Task: estimate the TPSS result for Sr2TiRuO6 (space group P4/mmm) (at 3 GPa).
Answer: theoretical VBM–CBM gap 0.00 eV

Task: estimate the PBEsol result for cubic ThB12 (space group Fm-3m) ((111) plane strained biaxially by +2.4%, remaining dimensions unchanged).
Answer: theoretical VBM–CBM gap 0.00 eV

Q: What does optB88-vdW give for BiSb3Se4Te2 (space group Pm) (-3% biaxial strain in the (001) plane)?
A: The theoretical VBM–CBM gap is 0.25 eV.

Q: What does r2SCAN give for HfZrTi2Si2Ge2 (space group Pm) (-2% biaxial strain in the (100) plane)?
A: The theoretical VBM–CBM gap is 0.00 eV.

Task: estimate the PBEsol0 result for rhombohedral TiPbO3 (space group R3m) (under uniaxial strain of +1% in the [0001] direction).
Answer: theoretical VBM–CBM gap 4.04 eV

Task: estimate the PBEsol result for an isolated sheet of GaSbTe3 (using the InSbTe3 cell parameters).
Answer: theoretical VBM–CBM gap 0.00 eV

Q: What does PBE give for rhombohedral InKS2 (space group R-3m)?
A: The theoretical VBM–CBM gap is 1.79 eV.

Task: estimate the HSE06 result for zinc-blende AlP (space group F-43m).
Answer: theoretical VBM–CBM gap 2.30 eV
In experiments on it, the band gap is 2.5 eV.

Q: What does optB88-vdW give for orthorhombic PdFe7 (space group Cmmm)?
A: The theoretical VBM–CBM gap is 0.00 eV.

Task: estimate the LDA result for 1T-HfS2 ((0001) plane strained biaxially by -1.2%).
Answer: theoretical VBM–CBM gap 0.50 eV
As measured, unstrained HfS2 (P-3m1) has a band gap of 1.96 eV (indirect).

Task: estimate the HSE06@PBE result for tetragonal ordered GaP0.75As0.25 (space group P-4m2) ((001) plane strained biaxially by -1.6%).
Answer: theoretical VBM–CBM gap 1.83 eV
Measurements on GaP0.75As0.25 (alloy, F-43m) find a band gap of 2.12 eV (300 K, indirect, single-crystal epitaxial film, optical measurement).

Task: estimate the GW (G0W0 from PBE) result for CaF2 (space group Fm-3m) (-2.4% biaxial strain in the (001) plane).
Answer: theoretical VBM–CBM gap 10.71 eV
Experimentally, unstrained CaF2 (Fm-3m) has a band gap of 11.92 eV.

Task: estimate the HSEsol result for full-Heusler AlFe2Nb (space group Fm-3m) ((001) plane strained biaxially by +1.5%) (remark: doubtful: the step to a band edge, which was taken from another method's bands, may not hold here).
Answer: theoretical VBM–CBM gap 1.59 eV

Task: estimate the PBEsol result for tetragonal ordered Sc0.5In0.5N (space group P4/mmm) (under uniaxial strain of +0.75% in the [001] direction).
Answer: theoretical VBM–CBM gap 0.55 eV

Q: What does revPBE give for trigonal TiSiC2 (space group P3m1) ((11-20) plane strained biaxially by +0.8%) (remark: doubtful: the k-points may have missed a band edge, or a crossing of bands)?
A: The theoretical VBM–CBM gap is 1.10 eV.

Q: What does HSEsol give for monoclinic ScLaBr4Cl2 (space group Pm) (under uniaxial strain of -0.75% in the [001] direction) (remark: doubtful: the cell may not be fully relaxed)?
A: The theoretical VBM–CBM gap is 3.55 eV.

Q: What does HSE06@PBE give for monoclinic SnC2O6 (space group C2)?
A: The theoretical VBM–CBM gap is 4.63 eV.

Task: estimate the PBEsol result for delafossite CuAlO2 (space group R-3m).
Answer: theoretical VBM–CBM gap 1.93 eV

Task: estimate the revPBE+D3(BJ) result for anti-Ruddlesden-Popper Sr4P2O ((001) plane strained biaxially by +3%).
Answer: theoretical VBM–CBM gap 1.13 eV

Q: What does PBEsol give for orthorhombic HfYC4 (space group Pmmm)?
A: The theoretical VBM–CBM gap is 0.00 eV.

Task: estimate the PBEsol result for trigonal W3Hf3Si2C4 (space group P3m1).
Answer: theoretical VBM–CBM gap 0.00 eV

Task: estimate the PBE result for hexagonal Ni4YB (space group P6/mmm) (under uniaxial strain of -1.5% in the [11-20] direction).
Answer: theoretical VBM–CBM gap 0.00 eV
When unstrained Ni4YB (P6/mmm) is measured, the band gap is 0 eV (a metal, no gap).

Task: estimate the HSE06@PBE result for monoclinic NaOH ((010) plane strained biaxially by +2.25%).
Answer: theoretical VBM–CBM gap 4.66 eV

Q: What does PBE give for trigonal CoRh (space group P-3m1) (under uniaxial strain of +1% in the [11-20] direction)?
A: The theoretical VBM–CBM gap is 0.00 eV.